Computed values

Al<sub>2</sub>CuGa<sub>2</sub>InO<sub>8</sub> (Imm2, No. 44) by r²SCAN (remark: doubtful: the gap is so narrow that the bands may be inverted) -> orientationally averaged effective hole mass (harmonic average) 4.429 m_e
NaAlAsH (P63mc) by WC -> lowest optical phonon frequency at Γ (imaginary shown as negative) 57.93 cm-1
AuCu<sub>2</sub>In (P4/mmm, No. 123) by LAK -> formation enthalpy -0.04 eV atom⁻¹
CuAu5Ga2 (I4/mmm) by r²SCAN -> electronic DOS in a window of about ±0.4 eV centered on the Fermi energy 0.282 states/eV per atom, highest phonon frequency at q = 0 for the cell used in the calculation 165.2 cm-1
CoRuSi<sub>2</sub>Zr (I-4m2, No. 119) by HISS -> calculated band gap E<sub>g</sub> 0.00 eV
Ta2CoRu5 (I4/mmm), at 1.5 GPa by GGA-PBEsol -> lowest optical phonon frequency at Γ (imaginary shown as negative) 67.68 cm-1
CdCuMg<sub>2</sub>S<sub>4</sub> (R3m, No. 160) by r²SCAN -> electronic DOS in a window of about ±0.2 eV centered on the Fermi energy 0.597 states/eV per atom
TaFeNi2 (I4/mmm) by GGA-PBEsol -> electronic DOS in a window of about ±0.4 eV centered on the Fermi energy 0.779 states/eV per atom, spin polarization around the Fermi energy -49.12 %, highest phonon frequency at q = 0 for the cell used in the calculation 267.3 cm-1, maximum site-projected spin moment 1.638 μ_B
IrAgCu3 (Cm) by SOGGA11 -> atomic volume 14.1 Å³/atom
WRuIr2 (P4/mmm) by HISS -> calculated band gap E<sub>g</sub> 0.00 eV
η-AuSn<sub>4</sub> (Ccce, No. 68), -1.6% equibiaxial strain in (010) by SevenNet-l3i5 (machine-learned potential) (remark: without LO-TO splitting) -> highest Γ-point phonon frequency 117 cm-1
Al<sub>3</sub>Cu<sub>2</sub>Sc (P6/mmm, No. 191) by PET-OMat-S (machine-learned potential) -> atomic volume 15.9 Å³/atom
As<sub>4</sub>GeHg<sub>2</sub>Si (I-4, No. 82) by rev-vdW-DF2 -> formation enthalpy 0.06 eV atom⁻¹
Ca<sub>3</sub>PbS<sub>4</sub> (P4/mmm, No. 123), 6 GPa by DD-RSH-CAM -> calculated band gap E<sub>g</sub> 1.55 eV
O<sub>7</sub>P<sub>2</sub>Sr<sub>2</sub> (C2/m, No. 12) by TASK (remark: doubtful) -> orientationally averaged effective hole mass (harmonic average) 3.060 m_e
Ca<sub>2</sub>Ga<sub>4</sub>O<sub>7</sub>S (R3m, No. 160) by HSE -> calculated band gap E<sub>g</sub> 3.41 eV
Co<sub>3</sub>Fe<sub>2</sub>Mn (P4/mmm, No. 123), -2.4% equibiaxial strain in (110) by HSE -> calculated band gap E<sub>g</sub> 0.00 eV
AuHfNi<sub>4</sub> (F-43m, No. 216) by GGA-PBEsol -> atomic volume 12.7 Å³/atom
CaHgSe<sub>2</sub> (R-3m, No. 166) by r²SCAN -> formation enthalpy -1.12 eV atom⁻¹
Heusler Co2MnGa (Fm-3m) by PET-OMat-S (machine-learned potential) (remark: without LO-TO splitting) -> highest Γ-point phonon frequency 260 cm-1 [lab value: Co2MnGa (Fm-3m): highest zone-centre phonon = 260 cm⁻¹ (film, room-temperature infrared reflectance and transmittance)]
S<sub>3</sub>Sc<sub>2</sub> (C2/m, No. 12), uniaxial [010] strain of -1.5% by TASK -> calculated lowest direct bandgap 2.125 eV [lab value: unstrained S3Sc2 (Fddd): band gap = 2.53 eV (powder, diffuse reflection spectroscopy)]
CdMgS<sub>2</sub>Se<sub>2</sub>Zn<sub>2</sub> (C2, No. 5), -1.5% equibiaxial strain in (001) by mBJ -> calculated band gap E<sub>g</sub> 3.13 eV
CoO<sub>3</sub>Sr<sub>2</sub> (Immm, No. 71) by CHGNet 0.3.0 (machine-learned potential) -> Hill shear modulus 31.14 GPa, Hill Young's modulus E<sub>H</sub> 81.09 GPa, ν (Hill average) 0.302, polycrystalline P-wave velocity 4.610 km s⁻¹, isotropic aggregate V<sub>S</sub> 2.454 km s⁻¹, Debye temperature from elastic wave velocities 330.2 K
MgMoSe<sub>4</sub> (C2/c, No. 15) by r2SCAN+rVV10 -> calculated band gap E<sub>g</sub> 0.00 eV